Calculated properties

[r²SCAN] Y6CoBiSb (space group P-6), (10-10)-plane biaxial strain: +3%: volume = 28.3 Å³ per atom
[rVV10] C12H10N2Te2 (space group P1): volume = 11.6 Å³ per atom
[r²SCAN] indium(II) telluride-I: volume = 33.3 Å³ per atom; vs lab value: InTe (Fm-3m): volume = 29.22 Å³/atom (diffraction)
[GGA-PBEsol] B1 strontia, (110)-plane biaxial strain: +3%: volume = 17.5 Å³ per atom; vs lab value: unstrained SrO (Fm-3m): volume = 14.99 Å³/atom (diffraction)
[r²SCAN] Ru2NiSi2 (space group I4mm): volume = 12.1 Å³ per atom
[r²SCAN] Cs2KHTe2O8 (space group C2/m): volume = 20.0 Å³ per atom
[DFT-LDA] Hf5ZrO3 (space group R3): volume = 14.7 Å³ per atom
[GGA-PBEsol] Ti3MoCo4 (space group R-3m): volume = 12.8 Å³ per atom